Within r2SCAN, triclinic Nb₄ZnLi₂O₁₂ (P1) is found to have a theoretical band gap of 3.42 eV.
gamma-GeTe (Pnma) was studied in HSE06+D3, where its theoretical band gap equals 0.41 eV. When GeTe (R3m) is measured, the optical gap is 0.8 eV (crystalline, approximate absorption edge, probably Burstein-shifted above the true gap).
Within HSE06, chalcopyrite ZnGeAs₂ is found to have a theoretical band gap of 1.04 eV. As measured, it has a band gap of 1.16 eV (thermal gap, extrapolated to 0 K, conductivity).
Ca2BiF (P21/c) was studied in HSE06, where its theoretical band gap equals 1.52 eV.
Within HSE06, orthorhombic SnS (Cmcm) is found to have a theoretical band gap of 0.00 eV. As measured, SnS (Pnma) has a band gap of 1.01 eV (powder, diffuse reflectance spectroscopy).
Bi2Ti2O7 (Fd-3m) was studied in G0W0 with spin-orbit coupling, where its theoretical band gap equals 3.59 eV. Experimentally, it has a band gap of 2.9 eV (powder).
tetragonal Bi₄Ba₈H₂O (I4/mmm) was studied in HSE06, where its theoretical band gap equals 1.07 eV.
Within r2SCAN+U, triclinic Ni₃MgB₄O₁₀ (P1) is found to have a theoretical band gap of 4.06 eV.
tetragonal Al₂GeSe (I4̄2d) was studied in HSE06+D3, where its theoretical band gap equals 1.74 eV.
rhombohedral ScBiO₃ (R3c) was studied in r2SCAN+rVV10, where its theoretical band gap equals 3.53 eV.
orthorhombic CaSi₂O₅ (Pbam) was studied in HSE06, where its theoretical band gap equals 7.27 eV.
Within DD-r2SCANH with spin-orbit coupling, ilmenite-type SnMgO₃ is found to have a theoretical band gap of 5.94 eV. Measurements on SnMgO3 (phase not stated) find an optical gap of 3.38 eV (film, direct allowed, spray-deposited from 1:1 Mg:Sn solution, annealed at 500 C, Tauc plot).